Q: What does WC give for D022 NbAl3 ([100], [001] shear strain component = +2.25%)?
A: The electronic DOS in a window of about ±0.2 eV centered on the Fermi energy is 0.164 states/eV per atom and the avg. Fermi velocity vF is 2.882 10⁵ m/s.

Task: estimate the DFT (PBEsol) result for Na2AlGaSSe3 (P1, no. 1).
Answer: enthalpy of formation -1.0 eV/atom

Q: What does HSE06 hybrid DFT give for PdCo2PtGe2 (Amm2, no. 38) (remark: doubtful: it includes the strain energy of another functional's geometry)?
A: The enthalpy of formation is -0.4 eV/atom.

Task: estimate the DFT (PBEsol) result for Ca2ZnWO6 (Fm-3m).
Answer: computed bandgap 2.6 eV

Task: estimate the r2SCANh result for SrO2 (I4/mmm).
Answer: computed direct band gap 4.302 eV

Task: estimate the vdW-DF3-opt1 result for AgCuO2 (P2_1/c, no. 14).
Answer: mean atomic volume 11 A^3/atom
Experimentally, it has a volume of 11.88 Å³/atom (diffraction).

Q: What does HSE06+D3(BJ) give for C5H5BrNO4Re (P-1, no. 2) (pressurized to 1 GPa) (remark: without LO-TO splitting)?
A: The highest phonon wavenumber at q = 0 (without LO–TO splitting) is 3417 cm⁻¹.

Task: estimate the rVV10 result for C6H14Cl2N2O2Zn (P-1, no. 2) (pressurized to 6 GPa).
Answer: electron band mass 3.05 m0

Task: estimate the r2SCAN meta-GGA result for RhAg3Cu4 (P2/m, no. 10) ((001) plane strained biaxially by +0.8%).
Answer: electronic DOS in a window of about ±0.2 eV centered on the Fermi energy 0.459 states/eV per atom, total energy per atom referenced to zero strain 1.452 meV atom⁻¹ and half-trace of the in-plane stress tensor (compression negative) 1.954 GPa

Task: estimate the DD-r2SCANH result for Al2PbZrO6 (R3) (R3 order with 23% unlike pairs).
Answer: computed bandgap 4.7 eV

Task: estimate the rMS-RPBEl result for Fe2IrZn (Cmmm) (spins parallel).
Answer: computed bandgap 0.0 eV

Task: estimate the r2SCAN+D3(BJ) result for C5H10N10O2 (P-1) (at 2 GPa) (remark: doubtful).
Answer: orientationally averaged effective hole mass (harmonic average) 6.523 m0

Q: What does PET-MAD-S 1.6+D3(BJ) (machine-learned potential) give for Ga7AlTe2Se6 (P3m1, no. 156) (uniaxially strained by +1% along [1-100])?
A: The total energy per atom referenced to zero strain is 0.666 meV atom⁻¹ and the tension-positive uniaxial stress is 0.825 GPa.

Q: What does HSE06 hybrid DFT give for ScV2 (P6/mmm, no. 191) (+3% biaxial strain parallel to (0001), zero out-of-plane strain)?
A: The electronic DOS in a window of about ±0.2 eV centered on the Fermi energy is 0.597 states/eV per atom, the avg. Fermi velocity vF is 3.918 10⁵ m/s, the total energy per atom referenced to zero strain is 28.72 meV atom⁻¹ and the half-trace of the in-plane stress tensor (compression negative) is 8.837 GPa.

Task: estimate the GLLB-SC result for tetragonal KNbO3 (+2% biaxial strain parallel to (110), zero out-of-plane strain) (remark: doubtful).
Answer: electron band mass 0.58 m0

Q: What does r2SCAN meta-GGA give for Sr3V2O8 (C2, no. 5) ((001) plane strained biaxially by +1.6%) (remark: doubtful)?
A: The orientationally averaged effective hole mass (harmonic average) is 2.245 m0.

Q: What does DFT (PBEsol) give for Be2Cd3Se3Te2 (R3m, no. 160)?
A: The orientationally averaged effective hole mass (harmonic average) is 0.233 m0.

Q: What does HSE06+BSE give for InSbP2O8 (C2/m, no. 12)?
A: The binding energy E_bind of the lowest momentum-direct exciton is 0.792 eV, the reflectivity R(λ = 589 nm) is 10.13 % and the n(589 nm) is 1.934.

Q: What does MS-B86bl give for DyAuPb (F-43m, no. 216)?
A: The enthalpy of formation is -0.7 eV/atom.

Task: estimate the optB88-vdW result for wurtzite LiBr (P63mc).
Answer: electron band mass 0.40 m0

Task: estimate the r2SCAN meta-GGA result for Zr4N3 (R3m, no. 160).
Answer: mean atomic volume 14 A^3/atom

Task: estimate the DFT-LDA result for Pd5CuP (P4/mmm).
Answer: mean atomic volume 14 A^3/atom

Q: What does N12 give for C2H8CoN2O4Te2 (P2_1/c, no. 14) (pressurized to 8 GPa)?
A: The net magnetization is 0.1 μB/atom.

Task: estimate the DFT (PBEsol) result for AlNb2Mo (Immm, no. 71).
Answer: electronic DOS in a window of about ±0.2 eV centered on the Fermi energy 0.843 states/eV per atom, avg. Fermi velocity vF 3.028 10⁵ m/s, G_VRH 64.32 GPa, polycrystalline Young's modulus (Hill) 172.4 GPa, Voigt-Reuss-Hill Poisson ratio ν_VRH 0.340 and polycrystalline longitudinal elastic wave velocity vl 5.839 km/s